InSb3Se6 in P21/m / HSE06 / calculated least direct gap 0.64 eV
Ra8Bi4O17 in Cm / HSE06 / calculated least direct gap 1.95 eV
LiBC in P63/mmc / HSE06 / calculated least direct gap 1.95 eV / density 2.19 g/cm³ / energy above competing phases -96 meV/atom
Li2MnWO6 in R3 / r2SCANh / calculated least direct gap 2.73 eV / density 6.20 g/cm³ / energy above competing phases 58 meV/atom
hexagonal magnesium boron nitride / r2SCANh / calculated least direct gap 2.51 eV / density 2.42 g/cm³ / energy above competing phases 19 meV/atom [observed: density 2.39 g/cm³ (hexagonal, Mg3BN3(I), low-pressure phase)]
BaTa$_6$O$_{16}$ in Amm2 / HSE06 / calculated least direct gap 4.44 eV / calculated band gap with spin-orbit coupling 3.71 eV
Na$_2$PdH$_4$ in I4/mmm / r2SCANh / calculated least direct gap 3.37 eV / density 2.87 g/cm³ / energy above competing phases -33 meV/atom
SrBi2O6 in P-31m / HSE06 / calculated least direct gap 2.95 eV
cubic spinel cadmium indate / HSE06 / calculated least direct gap 2.65 eV / calculated band gap with spin-orbit coupling 2.57 eV
LaBi$_3$S$_6$ in P2$_1$/m / HSE06 / calculated least direct gap 2.05 eV
Ba$_3$ScB$_9$O$_{18}$ in P6$_3$/m / HSE06 / calculated least direct gap 7.49 eV
ZrS$_3$ (zirconium trisulfide) in P2$_1$/m / HSE06 / calculated least direct gap 2.06 eV / calculated band gap with spin-orbit coupling 1.98 eV [observed: smallest direct gap 2.57 eV (ZrSe3 type, single crystal, E perpendicular to b, optical absorption), optical gap 2.17 eV (monoclinic, single crystal, optical transmission)]
LiSnF$_5$ in C2/c / HSE06 / calculated least direct gap 6.89 eV
Zn$_2$AlO$_2$N in Cmc2$_1$ / HSE06 / calculated least direct gap 3.31 eV
sphalerite (zinc sulphide) / HSE06 / calculated least direct gap 3.38 eV [observed: band gap 3.66 eV (β)]
antiperovskite Sr3SbN in Pm-3m / HSE06 / calculated least direct gap 0.95 eV [observed: band gap 1.15 eV (powder, diffuse reflectance)]
ZrPdSn in F-43m / HSE06 / calculated least direct gap 1.45 eV
Cs2RuO4 in Pnma / HSE06 / calculated least direct gap 2.70 eV
BeB$_2$C$_2$ in Pmmn / rev-vdW-DF2 / calculated least direct gap 0.72 eV
Mg$_2$HgTe$_3$ in Cc / HSE06 / calculated least direct gap 2.02 eV / density 5.10 g/cm³ / energy above competing phases 9 meV/atom
RbTe$_4$ in P2$_1$/c / HSE06 / calculated least direct gap 0.95 eV / calculated band gap with spin-orbit coupling 0.81 eV
V2S3 in P21/m / r2SCAN / calculated least direct gap 0.22 eV
Cd3Te2Se in P3m1 / HSE06 / calculated least direct gap 1.14 eV
Sr$_2$(CN$_2$)Cl$_2$ in C2/m / HSE06 / calculated least direct gap 5.95 eV